Simulation summary

With r²SCAN, we obtain for Pr2MgIr2 [Immm] an enthalpy of formation of -0.6 eV/atom. Calculations on AlBaH5 [Pmn2_1] with r²SCAN yield an enthalpy of formation of -0.4 eV/atom. With GGA-PBEsol, we obtain for As8MgO32Sr3Zr4 [Cm] an enthalpy of formation of -2.2 eV/atom. With r²SCAN, we obtain for Ag3MgSc4 [Pmmm] an enthalpy of formation of -0.2 eV/atom. With r²SCAN, we obtain for Eu3InO [Pm-3m] an enthalpy of formation of -1.5 eV/atom. With r²SCAN, we obtain for Cu2ZnSnS4 [I-4] an enthalpy of formation of -0.6 eV/atom. Experiment gives it a formation enthalpy of -468 kJ/mol (at 298 K, by reaction calorimetry from simple sulphides). Calculations on InAl2P3 [Imm2] with r²SCAN yield an enthalpy of formation of -0.6 eV/atom. Calculations on stannite Cu2SiTe4Zn with HSEsol yield an enthalpy of formation of -0.3 eV/atom.